First-principles data

Formula & Space group & System & Method & Result & experiment \\
\hline
Rh₂PdAuNi₄Ge₄ & I4mm, No. 107 & - & r2SCAN & lattice constant a 5.091 Å; lattice constant c 12.44 Å; ρ_calc 10.65 g/cm3; average nearest-neighbour interatomic distance 2.386 Å; d_min(Ge–first shell) 2.342 Å; maximum first-shell bond length around germanium 2.655 Å & - \\
ordered Mg₀.₇₅Zn₀.₂₅Se₀.₂₅Te₀.₇₅ & Cm, No. 8 & - & r2SCAN & lattice constant a 14.67 Å; b-axis lattice constant 4.416 Å; lattice constant c 7.657 Å; ρ_calc 4.075 g/cm3; average nearest-neighbour interatomic distance 2.637 Å; lattice angle β of the conventional cell 99.71 degrees & - \\
CaMg₂As₂ & P3̄m1, No. 164 & - & r2SCAN & lattice constant a 4.345 Å; lattice constant c 7.122 Å; ρ_calc 3.401 g/cm3; average nearest-neighbour interatomic distance 2.728 Å; mean interatomic distance between arsenic and its 7 nearest neighbouring atoms 2.841 Å & a = 4.34, c = 7.13 Å (Al2CaSi2 type, X-ray diffraction), density 3.4 g/cm³ (Al2CaSi2 type, X-ray density) \\
Ba₃Lu₄O₉ & R32, No. 155 & - & r2SCAN & lattice constant a 5.999 Å; lattice constant c 24.89 Å; ρ_calc 8.063 g/cm3; average nearest-neighbour interatomic distance 2.269 Å; d_min(O–first shell) 2.155 Å; maximum first-shell bond length around oxygen 2.359 Å & - \\
purple plague (AuAl₂) & - & -1.5% isotropic strain within the (111) plane & r2SCAN & lattice constant a 5.980 Å; ρ_calc 7.797 g/cm3; average nearest-neighbour interatomic distance 2.584 Å; d_min(Al–first shell) 2.584 Å; maximum first-shell bond length around aluminum 2.606 Å; lattice strain perpendicular to the (111) planes 1.476 % & unstrained AuAl2 (C1, Fm-3m): density 7.5 g/cm³; unstrained AuAl2 (fluorite, Fm-3m): a = 5.998 Å \\
zirconium diselenide (ZrSe₂) & R3̄m, No. 166 & at p = 3 GPa & r²SCAN+D3(BJ) & lattice constant a 3.735 Å; lattice constant c 18.12 Å; ρ_calc 5.670 g/cm3; average nearest-neighbour interatomic distance 2.669 Å; d_min(Zr–first shell) 2.669 Å; maximum first-shell bond length around zirconium 2.669 Å & ZrSe2 (P-3m1) at ambient pressure: density 5.47 g/cm³ \\
La₃Zn₂Ga & P4/mmm, No. 123 & - & r2SCAN & lattice constant a 3.734 Å; lattice constant c 11.45 Å; ρ_calc 6.423 g/cm3; average nearest-neighbour interatomic distance 3.243 Å; mean interatomic distance between gallium and its 8 nearest neighbouring atoms 3.256 Å & - \\
GdScO₂ & R3̄m, No. 166 & - & PBEsol & lattice constant a 3.599 Å; lattice constant c 18.15 Å; ρ_calc 5.730 g/cm3; average nearest-neighbour interatomic distance 2.072 Å; d_min(Gd–first shell) 2.322 Å; maximum first-shell bond length around gadolinium 2.322 Å & - \\
beta-silver aluminate & - & - & r2SCAN & lattice constant a 5.393 Å; b-axis lattice constant 6.970 Å; lattice constant c 5.419 Å; ρ_calc 5.441 g/cm3; average nearest-neighbour interatomic distance 1.904 Å; d_min(O–first shell) 1.755 Å & a = 5.431, b = 6.98, c = 5.375 Å (diffraction, on the paper's own axes) \\
NbRuIr & P6₃/mmc, No. 194 & - & PBEsol & lattice constant a 4.391 Å; lattice constant c 5.421 Å; ρ_calc 14.17 g/cm3; average nearest-neighbour interatomic distance 2.594 Å & - \\
NaH₂I & P2₁/m, No. 11 & - & r²SCAN+D3(BJ) & lattice constant a 4.431 Å; b-axis lattice constant 4.460 Å; ρ_calc 2.698 g/cm3; average nearest-neighbour interatomic distance 1.808 Å; lattice angle β of the conventional cell 91.66 degrees & - \\
ordered Cd₀.₅Hg₀.₅S & C2, No. 5 & +2.4% isotropic strain within the (010) plane & r2SCAN & lattice constant a 20.81 Å; b-axis lattice constant 4.006 Å; lattice constant c 7.209 Å; ρ_calc 6.664 g/cm3; average nearest-neighbour interatomic distance 2.442 Å; maximum first-shell bond length around sulfur 2.824 Å & - \\
ordered PbS₀.₅Se₀.₂₅Te₀.₂₅ & I4̄m2, No. 119 & at p = 1.5 GPa & HSE06 & lattice constant a 6.134 Å; lattice constant c 12.17 Å; ρ_calc 7.971 g/cm3; average nearest-neighbour interatomic distance 2.956 Å; d_min(Se–first shell) 3.072 Å; maximum first-shell bond length around selenium 3.128 Å & - \\
ordered Sc₀.₂₅In₀.₂₅Al₀.₅N & Cm, No. 8 & - & r2SCAN & lattice constant a 10.12 Å; b-axis lattice constant 3.065 Å; lattice constant c 5.377 Å; ρ_calc 5.455 g/cm3; average nearest-neighbour interatomic distance 2.095 Å; lattice angle β of the conventional cell 100.1 degrees & - \\
Ru₃As₇P₅ & P1, No. 1 & +1% uniaxial deformation along [010] & r2SCAN & lattice constant a 4.906 Å; b-axis lattice constant 7.562 Å; lattice constant c 7.845 Å; ρ_calc 6.145 g/cm3; average nearest-neighbour interatomic distance 2.312 Å; d_min(P–first shell) 2.284 Å & - \\
YInSc₂Al₂N₆ & Cm, No. 8 & - & r2SCAN & lattice constant a 10.45 Å; b-axis lattice constant 3.169 Å; lattice constant c 8.924 Å; ρ_calc 5.362 g/cm3; average nearest-neighbour interatomic distance 2.135 Å; lattice angle β of the conventional cell 115.3 degrees & - \\
ordered In₀.₂₅Ga₀.₂₅Al₀.₅N & P3m1, No. 156 & - & r2SCAN & lattice constant a 3.225 Å; lattice constant c 10.55 Å; ρ_calc 5.146 g/cm3; average nearest-neighbour interatomic distance 1.930 Å & - \\
chalcopyrite silver aluminum selenide & - & +2% uniaxial deformation along [001] & r2SCAN & lattice constant a 5.955 Å; lattice constant c 11.15 Å; ρ_calc 4.918 g/cm3; average nearest-neighbour interatomic distance 2.466 Å; d_min(Ag–first shell) 2.662 Å; maximum first-shell bond length around silver 2.662 Å & unstrained AgAlSe2 (I-42d): a = 5.968 Å; unstrained AgAlSe2 (chalcopyrite, I-42d): density 5.07 g/cm³ (X-ray) \\
ordered CuGaSe₀.₅Te₁.₅ & C2, No. 5 & - & HSE06 & lattice constant a 13.16 Å; b-axis lattice constant 5.972 Å; lattice constant c 5.954 Å; ρ_calc 5.768 g/cm3; average nearest-neighbour interatomic distance 2.508 Å; lattice angle β of the conventional cell 116.3 degrees & - \\
GaNH2 & P3m1 & - & r²SCAN+D3(BJ) & lattice constant a 3.186 Å; lattice constant c 4.624 Å; ρ_calc 3.502 g/cm3; average nearest-neighbour interatomic distance 1.293 Å & - \\
TiNiPd2 & P4/mmm & - & r2SCAN & lattice constant a 3.822 Å; lattice constant c 3.747 Å; ρ_calc 9.691 g/cm3; average nearest-neighbour interatomic distance 2.676 Å; d_min(Ni–first shell) 2.676 Å; maximum first-shell bond length around nickel 2.702 Å & - \\
Ti₂PdSi₂ & Immm, No. 71 & - & r2SCAN & lattice constant a 3.760 Å; b-axis lattice constant 5.235 Å; lattice constant c 7.579 Å; ρ_calc 5.750 g/cm3; average nearest-neighbour interatomic distance 2.466 Å & - \\
B₃As₂Sb & Imm2, No. 44 & +2.4% isotropic strain within the (010) plane & r2SCAN & lattice constant a 3.578 Å; b-axis lattice constant 10.42 Å; lattice constant c 5.068 Å; ρ_calc 5.344 g/cm3; average nearest-neighbour interatomic distance 2.118 Å; d_min(B–first shell) 2.085 Å & - \\
elpasolite cesium silver bismuth bromide & - & - & HSE06 & lattice constant a 11.41 Å; ρ_calc 4.749 g/cm3; average nearest-neighbour interatomic distance 3.088 Å; d_min(Ag–first shell) 2.853 Å; maximum first-shell bond length around silver 2.853 Å & a = 11.27 Å (cubic double perovskite, single crystal, single-crystal X-ray diffraction) \\
Mg₂HfZn₃ & P4/mmm, No. 123 & - & r2SCAN & lattice constant a 3.174 Å; lattice constant c 10.30 Å; ρ_calc 6.773 g/cm3; average nearest-neighbour interatomic distance 2.816 Å & - \\
ordered In₀.₅Al₀.₅N & P3m1, No. 156 & -0.75% uniaxial deformation along [0001] & r2SCAN & lattice constant a 3.323 Å; lattice constant c 10.79 Å; ρ_calc 5.465 g/cm3; average nearest-neighbour interatomic distance 1.966 Å; d_min(In–first shell) 2.090 Å; maximum first-shell bond length around indium 2.188 Å & - \\
WMo₂Cr & F4̄3m, No. 216 & - & r2SCAN & lattice constant a 6.171 Å; ρ_calc 12.09 g/cm3; average nearest-neighbour interatomic distance 2.672 Å; d_min(Mo–first shell) 2.672 Å; maximum first-shell bond length around molybdenum 2.672 Å & - \\
3R-tungsten disulfide & - & +2.4% uniaxial deformation along [11̄00] & r²SCAN+D3(BJ) & lattice constant a 3.224 Å; lattice constant c 18.47 Å; ρ_calc 7.541 g/cm3; average nearest-neighbour interatomic distance 2.405 Å; d_min(W–first shell) 2.405 Å; maximum first-shell bond length around tungsten 2.426 Å & unstrained WS2 (3R, R3m): a = 3.16, c = 18.45 Å, density 7.73 g/cm³ \\
PtIr₂Cu₃ & P6̄m2, No. 187 & +1.5% isotropic strain within the (0001) plane & r2SCAN & lattice constant a 2.714 Å; lattice constant c 12.76 Å; ρ_calc 15.71 g/cm3; average nearest-neighbour interatomic distance 2.634 Å; d_min(Pt–first shell) 2.667 Å; maximum first-shell bond length around platinum 2.714 Å & - \\
RuAsTe & P2₁/c, No. 14 & - & r2SCAN & lattice constant a 6.395 Å; b-axis lattice constant 6.328 Å; lattice constant c 6.439 Å; ρ_calc 8.432 g/cm3; average nearest-neighbour interatomic distance 2.507 Å; lattice angle β of the conventional cell 113.4 degrees & density 8.58 g/cm³ (arsenopyrite type, 298 K, X-ray density) \\
β-molybdenum monoboride & - & -1.6% isotropic strain within the (001) plane & r2SCAN & lattice constant a 3.096 Å; b-axis lattice constant 8.361 Å; lattice constant c 3.119 Å; ρ_calc 8.786 g/cm3; average nearest-neighbour interatomic distance 2.082 Å; d_min(B–first shell) 1.857 Å & MoB (Cmcm): a = 3.142, b = 8.496, c = 3.072 Å (on the paper's own axes); unstrained MoB (β, Cmcm): density 8.4 g/cm³ \\
tetragonal SrNbO₃ & - & - & r2SCAN & lattice constant a 5.683 Å; lattice constant c 8.109 Å; ρ_calc 5.795 g/cm3; average nearest-neighbour interatomic distance 2.158 Å; minimum distance from Nb to any other atom 2.024 Å & - \\